Computed values

3R-tungsten disulfide in R3m, +0.5% uniaxial strain along [11-20] / r2SCAN+rVV10 / volume 18.1 Å³/atom; vs expt.: unstrained WS2 (R3m): volume 17.74 Å³/atom (diffraction)
RhCoPd2As2 in P-4m2 / hybrid DFT (HSE06) / volume 14.4 Å³/atom
Mg2In2Se5 in P-3m1 / rev-vdW-DF2 / volume 26.0 Å³/atom
In5Sn in Cmmm / PET-OMAD-S (machine-learned potential) / volume 25.8 Å³/atom
Sr2CaZn in P4mm / DFT (r2SCAN) / volume 38.8 Å³/atom
Pb2SeBr2 in R-3m / SCAN+rVV10 / volume 32.5 Å³/atom
Zn2Ga2Sn in P-3m1 / DFT (r2SCAN) / volume 19.8 Å³/atom
In2Ga2NSb3 in P3m1 / SCAN+rVV10 / volume 26.3 Å³/atom
Rb3NbSeTe3 in R3m, -2.4% biaxial strain in the (0001) plane / PET-MAD-S 1.6 (machine-learned potential) / volume 40.7 Å³/atom
Zn5SSe3Te in Imm2 / DFT (PBEsol) / volume 22.7 Å³/atom
Zn4S3Te in R3m / PET-OMAD-S (machine-learned potential) / volume 21.2 Å³/atom
MgTaZn2 in Fm-3m / hybrid DFT (HSE06) / volume 16.4 Å³/atom
Ti2Pd3Ag in P4mm / DFT-LDA / volume 14.9 Å³/atom
InGa2AlAs4 in P3m1 / DFT (PBEsol) / volume 24.0 Å³/atom
TlMgInCl6 in P312 / DFT (PBEsol) / volume 28.5 Å³/atom
aluminum niobate (AlNbO4) in F-43m, at 8 GPa / PET-OMAD-S+D3(BJ) (machine-learned potential) / volume 21.9 Å³/atom
SnGeTiO6 in P312 / optB88-vdW / volume 10.8 Å³/atom
SiGe5O12 in P1 / DFT (r2SCAN) / volume 13.2 Å³/atom
Hg2ZnSe2Te in I-4m2 / DFT (r2SCAN) / volume 28.9 Å³/atom
V5Al in Cmmm / DFT (r2SCAN) / volume 13.6 Å³/atom
Lu2PbI2 in R-3m / r2SCAN+rVV10 / volume 33.7 Å³/atom
Pb7S2SeTe4 in R3m / r2SCANh / volume 31.4 Å³/atom
La2Ru4ZnGe3 in P-4m2 / MACE-MPA-0 (machine-learned potential) / volume 18.9 Å³/atom
CsLiS in R-3m / hybrid DFT (HSE06) / volume 32.3 Å³/atom
TiRu4Zn2Ge in P4/mmm / rSCAN / volume 13.6 Å³/atom
Ba2PdCuP2 in P-6m2 / r2SCAN+rVV10 / volume 23.6 Å³/atom
BaCa in Pm-3m / PET-OMAD-S (machine-learned potential) / volume 50.1 Å³/atom
Ag8BC3 in Pm-3m / PET-OMAD-S (machine-learned potential) / volume 14.0 Å³/atom
CaZrGa in P4/nmm / DFT (r2SCAN) / volume 25.7 Å³/atom
copper indium sulfide (CuInS2) in P3m1 / DFT (r2SCAN) / volume 19.3 Å³/atom; vs expt.: CuInS2 (I-42d): volume 21.22 Å³/atom (diffraction)
Na3SH in Pm-3m / DFT-LDA / volume 16.0 Å³/atom
Ga3AlAsSb3 in Pmm2, +1.2% biaxial strain in the (100) plane / SevenNet-0 (machine-learned potential) / volume 28.7 Å³/atom